Crystal & Symmetry & Theory & Result & lab value \\
\hline
SmAlO3 & Pnma & r²SCAN & B$_{0}$ 201 GPa & bulk modulus 198 GPa (orthorhombic perovskite, Brillouin scattering) \\
rock-salt RbBr & Fm-3m & HSE06+D3 & B$_{0}$ 16 GPa & bulk modulus 13 GPa (polycrystal, 298 K) \\
cubic Laves phase NbCo$_{2}$ & - & revTPSS & spin moment per Nb atom 0.04 μB; spin moment per Co atom 0.27 μB & - \\
Cs2HgSe2 & Pbam & r²SCAN & ΔH$_{f}$ -1.05 eV atom⁻¹ & - \\